DFT results

Crystal  Space group  System  Theory  Remark  Result  expt.
ScSeCl  #59  2D sheet, 3 layers  r²SCAN  -  ionization potential (IP) 6.3 eV  -
Bi2YInO6  #7  -  r²SCAN  -  electron effective mass m* 1.25 m_0  -
δ-GaSe  P63mc  sheet, 3 layers  PBEsol+D3(BJ)  -  ionization potential (IP) 5.2 eV  GaSe (P-6m2): ionisation energy = 5.4 eV (ultraviolet photoemission in ultrahigh vacuum)
Ag6GeSO8  #141  tellurium atom occupying a silver lattice site (5-fold site), 1 in 12  HSE  -  calculated maximum bandgap in the neighbourhood of the Fermi energy 0.818 eV; calculated energy separation between the highest filled and lowest empty states 0.818 eV; cell spin magnetic moment 1 μB; maximum spin magnetic moment on a single atom 0.386 μB  -
BaSrAl4O8  P-31m  neutral Sr interstitial, 42-atom cell, from the pure elements  MACE-MPA-0 (machine-learned potential)  -  defect formation energy 2.3 eV  -
Ni2CuAl5  #3  -  GGA-PBEsol  -  density of electronic states g(E) within roughly 0.4 eV on either side of the Fermi level 0.311 states/eV per atom  -
MnZnTi2O6  #146  neutral zinc-on-titanium antisite defect (site 2 of 2), 40-atom cell  r²SCAN  -  cell spin magnetic moment 18 μB; maximum spin magnetic moment on a single atom 4.217 μB  -
ordered ZnS0.25Se0.75  #8  neutral sulfur-site vacancy, 32-atom cell  HSE  -  calculated maximum bandgap in the neighbourhood of the Fermi energy 2.516 eV; calculated energy separation between the highest filled and lowest empty states 2.516 eV  -
Cu2CdGeSeTe3  #8  (010) surface, 4.3 Å film  GGA-PBEsol  -  specific surface energy 0.4 J/m^2  -
MgAg5Ga6  #12  (010) surface, 8.8 Å film  r²SCAN  doubtful  density of electronic states g(E) within roughly 0.2 eV on either side of the Fermi level 0.328 states/eV per atom  -
WMo2O8  P-3m1  -  MS1  doubtful: it includes the strain energy of another functional's geometry  heat of formation -1.9 eV per atom  -
Rh3Ga5  #2  germanium atom occupying a gallium lattice site (site 3 of 5), 1 in 20  GGA-PBEsol  -  density of electronic states g(E) within roughly 0.4 eV on either side of the Fermi level 0.316 states/eV per atom  -
Al6NP4As  #6  neutral nitrogen-on-phosphorus antisite defect (site 1 of 4), 24-atom cell  r²SCAN  -  average outward displacement of the defect's nearest neighbors -0.110 Å; maximum host-atom displacement 0.465 Å  -
GaAl2PAs2  #71  (001) surface, 5.7 Å film  HSE  doubtful  electron work function 4.8 eV  -
Ti2IrSi2  C2/m  -  r²SCAN  -  a-axis length 9.739 Å; b lattice parameter 3.862 Å; c lattice constant 8.995 Å  -
Ti8N4O  P-4m2  Cl substituting for N (site 2 of 3), 1 in 8  GGA-PBEsol  -  density of electronic states g(E) within roughly 0.4 eV on either side of the Fermi level 0.632 states/eV per atom  -
CaLaSe2  #141  -  GGA-PBEsol  -  calculated electronic band gap 0.0 eV  -
MgGa2GeN4  #121  -  PET-OMat-S (machine-learned potential)  -  volume per atom 12 A^3/atom  -
Hg3STe2  #44  (010) surface, 20.1 Å film  HSEsol  -  ionization potential (IP) 5.3 eV  -
Cs2IrOCl5  Cmcm  Se substituting for O, 1 in 4  GGA-PBEsol  -  maximum spin magnetic moment on a single atom 0.788 μB  -
NiAg11Sn4  #25  indium atom occupying a silver lattice site (site 1 of 7), 1 in 22  r2SCAN+SOC  doubtful: it includes the strain energy of another functional's geometry  ΔE_sub 0.3 eV  -
Ta4WCr  #123  -  GGA-PBEsol  -  lowest Γ-point phonon frequency excluding acoustic modes (imaginary reported as negative) 42.85 cm-1  -
Fe5GaAl4  P4/mmm  (110) surface, 4.0 Å film  HSE  -  net magnetic moment μ 1.4 μB/atom  -
chalcopyrite MgSiP2  I-42d  Sc substituting for Mg, 1 in 16  HSE  doubtful: the k-mesh, or the interpolation on it, may be too coarse  calculated maximum bandgap in the neighbourhood of the Fermi energy 1.716 eV; maximum spin magnetic moment on a single atom 0.035 μB  undoped MgSiP2 (chalcopyrite, I-42d): band gap = 2.03 eV (298 K, pseudodirect, E perpendicular to c, photoconductivity)
BaRhPd2Ga4  #166  neutral interstitial barium, 32-atom cell  r²SCAN  -  maximum host-atom displacement 0.539 Å  -
Ca2ZnGa3Al4  #115  neutral gallium-site vacancy (4-fold site), 30-atom cell, from the pure elements  HSE  doubtful: it includes the strain energy of another functional's geometry  defect formation energy 1.0 eV  -
NaCl-type InAs  -  (110) surface, 16.0 Å film  LDA  -  density of electronic states g(E) within roughly 0.2 eV on either side of the Fermi level 0.614 states/eV per atom  -
Sn3S4Se2  #146  2D sheet, 3 layers  rVV10  -  cleaving energy 0.4 J/m^2  -
ScNb2B6  #191  (10-10) surface, 9.3 Å film  GGA-PBEsol  -  specific surface energy 3.9 J/m^2  -
HfZrNb2N4  #12  fluorine atom occupying a nitrogen lattice site (next to 2 Hf, 3 Nb and 1 Zr), 12.5% F  r²SCAN  -  b lattice parameter 3.204 Å; c lattice constant 5.584 Å; average distance from the dopant site to its 6 nearest neighbors 2.475 Å; volume change per atom 2.729 %  -
In4GaAs3Sb2  Cm  neutral Sb vacancy (next to 1 Ga and 3 In), 30-atom cell  HSE  doubtful  cell spin magnetic moment 0.500 μB; maximum spin magnetic moment on a single atom 0.069 μB  -
NbSnS2Se2  #164  indium atom occupying a tin lattice site, 1 in 4  MACE-MPA-0 (machine-learned potential)  doubtful: it includes the strain energy of another functional's geometry  ΔE_sub 0.0 eV  -